CrIr3 [P63/mmc], +0.75% uniaxial strain along [0001] | PBEsol+DMFT | maximum dynamically screened moment of a d shell in the paramagnetic state: 0.418 Bohr magnetons | maximum equal-time d-shell moment: 2.070 Bohr magnetons | quasiparticle mass enhancement: 1.229
cubic plutonium germanide (PuGe3) [Pm-3m] | mBEEF (remark: not the ground state) | magnetic moment: 0.00 μ_B/atom
tetragonal mercury zinc telluride (Hg2Zn3Te5) [I-4m2] | Stillinger-Weber (force field) | volume per atom: 30.4 Å^3/atom
NaAgGa2S4 [I-42m] | MACE-MPA-0 (machine-learned potential) (remark: without LO-TO splitting) | highest optical phonon frequency at Γ: 311 cm^-1
orthorhombic TaCr5 intermetallic [Cmmm] | DFT (r2SCAN) | theoretical density: 9.832 g/cm^3 | nearest-neighbor distance averaged over all atoms: 2.438 angstrom | lattice constant a: 4.158 angstrom | lattice constant b: 12.26 angstrom | lattice constant c: 2.921 angstrom | mean bond length between the Ta site and its 8 nearest neighbours: 2.574 angstrom
rhombohedral Al2 Bi1 Ga3 P4 [R3m] | optPBE-vdW | density of states N(E) averaged over approximately EF ± 0.2 eV: 0.146 states/eV per atom
Ta3Co3Cu4 [P3m1] | DFT (r2SCAN) | ΔHf: 0.30 eV per atom
Co4RhAl5 [P4/mmm] | MACE-MPA-0 (machine-learned potential) (remark: without LO-TO splitting) | highest optical phonon frequency at Γ: 368 cm^-1
tetragonal FePt4AgGa2 intermetallic [P4/mmm] | DFT-LDA (remark: not the ground state; doubtful: it includes the strain energy of another functional's geometry) | ΔHf: -0.34 eV per atom
tetragonal AgCu intermetallic [P4/mmm], +2% uniaxial strain along [100], other dimensions held | hybrid DFT (HSE06) | density of states N(E) averaged over approximately EF ± 0.2 eV: 0.229 states/eV per atom
trigonal Ba2 Br1 I3 [P-3m1] | hybrid DFT (HSE06) | computed minimum direct band gap: 3.614 eV | directionally averaged hole effective mass (harmonic mean): 0.774 m_0
tetragonal gadolinium silver selenide (GdAgSe2) [I41md] | PBEsol+SOC | magnetic moment: 1.74 μ_B/atom
monoclinic lutetium tantalum selenide (LuTaSe4) [P2/c], +1.8% shear strain between [001] and [010] | hybrid DFT (HSE06) | computed minimum direct band gap: 1.236 eV | directionally averaged hole effective mass (harmonic mean): 0.328 m_0
rhombohedral Mg2 O6 Sb1 Y1 [R3] | hybrid DFT (HSE06) | computed minimum direct band gap: 5.568 eV
rhombohedral indium gallium aluminum phosphide (InGaAl5P7) [R3m] | hybrid DFT (HSE06) | ΔHf: -0.63 eV per atom
trigonal C4 Si1 Ta2 Ti1 [P3m1], P3m1 order with 30% unlike pairs | hybrid DFT (HSE06) (remark: doubtful: it includes the strain energy of another functional's geometry) | ΔHf: -0.11 eV per atom
V2FeCo3 [C2], +3% biaxial strain in the (001) plane | PET-OMat-S (machine-learned potential) | elastic strain energy: 21.67 meV per atom | average in-plane normal stress (+ tensile, − compressive): 9.598 GPa
tetragonal yttrium cobalt palladium carbide (Y2CoPdC) [P4/mmm], +1% biaxial strain in the (001) plane | hybrid DFT (HSE06) | computed Eg: 0.00 eV
orthorhombic calcium gold silicide (CaAu5Si2) [Immm], +0.5% uniaxial strain along [010] | HSE12s+SOC | density of states N(E) averaged over approximately EF ± 0.2 eV: 0.265 states/eV per atom
C3H6S [P21/c] | r²SCAN+D3(BJ) | average distance from the S site to its first coordination shell: 1.623 angstrom
trigonal FeCoZn intermetallic [P3m1] | DFT (PBEsol) | magnetic moment: 1.09 μ_B/atom
rhombohedral B2 Ga1 Lu1 O6 [R-3] | HSE12s | computed Eg: 7.29 eV
orthorhombic BaIrIn2 intermetallic [Cmcm] | DFT (PBEsol) | volume per atom: 25.1 Å^3/atom; vs lab value: volume = 25.71 Å³/atom (diffraction)
trigonal Pt4 S1 Se6 Te1 [P3m1] | HSE06+D3(BJ) (remark: doubtful: it relaxed to a cell whose proportions differ from the given one's by over 8%) | ΔHf: -0.46 eV per atom